monoclinic GaSiAsSe [C2/m, #12] | vdW-DF3-opt2 | volume 23.7 Å³ per atom
CrF2 [P21/c] | HSE06 | volume 13.4 Å³ per atom [observed: volume = 12.96 Å³/atom (diffraction)]
tetragonal Zn3BeS4 [P-4m2, #115] | r2SCAN | volume 18.2 Å³ per atom
K2LaAg(BO3)2 [P21/c] | r2SCAN | volume 14.7 Å³ per atom